Computed values

Task: estimate the PET-OMAD-S (machine-learned potential) result for monoclinic TiAg2S3 (Cc).
Answer: volume 21 Å³ per atom

Q: What does PET-MAD-S 1.6 (machine-learned potential) give for orthorhombic Zn4CdSe4Te (Imm2)?
A: The volume is 25 Å³ per atom.

Experiment gives Au3Zn (Cmce) a volume of 16.26 Å³/atom (diffraction).
Task: estimate the DFT (LDA) result for cubic Au3Zn (Pm-3m).
Answer: volume 16 Å³ per atom

Task: estimate the SevenNet-l3i5 (machine-learned potential) result for tetragonal AgSrO2 (P4/mmm).
Answer: volume 16 Å³ per atom

Task: estimate the DFT-r2SCAN result for monoclinic BiHgOSe (C2).
Answer: volume 23 Å³ per atom

Task: estimate the PET-OMAD-S (machine-learned potential) result for YPd2Al (P63/mmc).
Answer: volume 18 Å³ per atom

Q: What does DFT-r2SCAN give for monoclinic Ca2C3 (C2/m)?
A: The volume is 15 Å³ per atom.

Q: What does r2SCAN0 give for tetragonal Sn2ZnCdSb4 (I-4) (pressurized to 4.5 GPa)?
A: The volume is 30 Å³ per atom.

Task: estimate the DFT-r2SCAN result for cubic TiMg2Se4 (Fd-3m) (pressurized to 1.5 GPa).
Answer: volume 23 Å³ per atom

Task: estimate the PET-OMAD-S (machine-learned potential) result for rhombohedral Zn3HgSe3Te (R3m).
Answer: volume 25 Å³ per atom

Task: estimate the r2SCAN+D3(BJ) result for tetragonal Ca2LiNS (P4/mmm).
Answer: volume 17 Å³ per atom

Task: estimate the PET-MAD-S 1.6 (machine-learned potential) result for CuPt-ordered Ga2AsSb (R3m) (-1.5% biaxial strain in the (0001) plane).
Answer: volume 25 Å³ per atom

Experimentally, NbInO4 (P2/c) has a volume of 11.96 Å³/atom (diffraction).
Task: estimate the DFT-HSE06 result for monoclinic NbInO4 (P2/c).
Answer: volume 12 Å³ per atom

Task: estimate the r2SCAN+D3(BJ) result for BiGaSb2S6 (R3m).
Answer: volume 23 Å³ per atom

Task: estimate the DFT-PBEsol result for tetragonal GaAl2SrSi (I4mm).
Answer: volume 20 Å³ per atom

Task: estimate the r2SCAN+D3(BJ)-ATM result for rhombohedral Si5C3 (R3m) (under uniaxial strain of +2% in the [0001] direction).
Answer: volume 12 Å³ per atom

Q: What does MACE-MPA-0 (machine-learned potential) give for monoclinic InGaBAlP4 (Pm) (under uniaxial strain of -3.6% in the [001] direction)?
A: The volume is 20 Å³ per atom.

When unstrained PtV (P4/mmm) is measured, the volume is 14.08 Å³/atom (diffraction).
Q: What does DFT-HSE06 give for B19 PtV (under uniaxial strain of +3% in the [001] direction)?
A: The volume is 14 Å³ per atom.

Experiment gives unstrained IrV (P4/mmm) a volume of 14.00 Å³/atom (diffraction).
Task: estimate the revTPSS result for L10 IrV (-0.5% equibiaxial strain in (100)).
Answer: volume 13 Å³ per atom

Q: What does MS0 give for BaSrMg4 (F-43m)?
A: The volume is 33 Å³ per atom.

Task: estimate the SevenNet-0 (machine-learned potential) result for monoclinic ZnGe2O5 (C2/c).
Answer: volume 12 Å³ per atom

Task: estimate the DFT-PBEsol result for monoclinic SbTe5 (P2/m) (+2% equibiaxial strain in (001)).
Answer: volume 32 Å³ per atom

Task: estimate the EAM (force field) result for monoclinic Ag5Pt (P2/m).
Answer: volume 16 Å³ per atom

Task: estimate the r2SCAN+rVV10 result for cubic Cu4PdSc (F-43m).
Answer: volume 13 Å³ per atom

Q: What does DFT-HSE06 give for tetragonal ZnSrBa2 (P4mm)?
A: The volume is 48 Å³ per atom.

Q: What does SevenNet-0 (machine-learned potential) give for Ba2Ir2Zn (R-3m) (remark: doubtful: it relaxed to a cell whose proportions differ from the given one's by over 8%)?
A: The volume is 37 Å³ per atom.

Task: estimate the HSE03+SOC result for monoclinic ordered Ge1.5Si1.5C (Cm).
Answer: volume 15 Å³ per atom

Q: What does DFT-r2SCAN give for tetragonal AlY2LaN (P4/mmm)?
A: The volume is 23 Å³ per atom.

Measurements on unstrained ReB2 (P63/mmc) find a volume of 9.08 Å³/atom (diffraction).
Task: estimate the BEEF-vdW result for rhombohedral ReB2 (R-3m) (-0.8% equibiaxial strain in (10-10)).
Answer: volume 9 Å³ per atom

Q: What does MACE-MPA-0 (machine-learned potential) give for orthorhombic Ni5Mn (Cmmm)?
A: The volume is 11 Å³ per atom.

Task: estimate the r2SCAN+SOC result for orthorhombic In3AuCu2Pd3Hf3 (Imm2).
Answer: volume 17 Å³ per atom

Task: estimate the rVV10 result for SnPt2Se6 (P-3m1) (+1% biaxial strain in the (0001) plane).
Answer: volume 24 Å³ per atom